Crystal, Space group, Theory, Remark, Result, measured
Ge2 Ir1 Ni3, #26, the RPA on formation and cohesion (on r²SCAN's orbitals), -, formation energy by the RPA -0.25 eV per atom; cohesive energy by the RPA 4.87 eV per atom, -
C49-titanium disilicide, -, the RPA on formation and cohesion (on r²SCAN's orbitals), from hcp Ti, formation energy by the RPA -0.47 eV per atom, TiSi2 (Fddd): formation enthalpy = -171 kJ/mol (solute-solvent drop calorimetry)
monoclinic Nb6C5, -, the RPA on formation and cohesion (on r²SCAN's orbitals), -, formation energy by the RPA -0.72 eV per atom; cohesive energy by the RPA 7.74 eV per atom, -
Pd1 Pt6 Sc1, #123, the RPA on formation and cohesion (on r²SCAN's orbitals), -, formation energy by the RPA -0.56 eV per atom; cohesive energy by the RPA 5.69 eV per atom, -
N2 Rb1 V1, #122, the RPA on formation and cohesion (on r²SCAN's orbitals), -, formation energy by the RPA -0.69 eV per atom, -
Zr2TiC2, C2/m, the RPA on formation and cohesion (on r²SCAN's orbitals), from hcp Zr and hcp Ti, formation energy by the RPA -0.81 eV per atom, -
A15 Nb3Bi, -, the RPA on formation and cohesion (on r²SCAN's orbitals), -, formation energy by the RPA -0.10 eV per atom; cohesive energy by the RPA 5.95 eV per atom, -
AlTaO4, Pbcn, the RPA on formation and cohesion (on r²SCAN's orbitals), -, formation energy by the RPA -3.19 eV per atom; cohesive energy by the RPA 6.71 eV per atom, -
O2 Ti5, #15, the RPA on formation and cohesion (on r²SCAN's orbitals), from hcp Ti, formation energy by the RPA -1.65 eV per atom, -
C2 Hf1 Mo1, #160, the RPA on formation and cohesion (on r²SCAN's orbitals), -, formation energy by the RPA -0.54 eV per atom; cohesive energy by the RPA 7.26 eV per atom, -
C7 Y4, #14, the RPA on formation and cohesion (on r²SCAN's orbitals), -, formation energy by the RPA -0.46 eV per atom; cohesive energy by the RPA 6.54 eV per atom, -
BaRh2B2, I4/mmm, the RPA on formation and cohesion (on r²SCAN's orbitals), -, formation energy by the RPA -0.48 eV per atom; cohesive energy by the RPA 5.34 eV per atom, -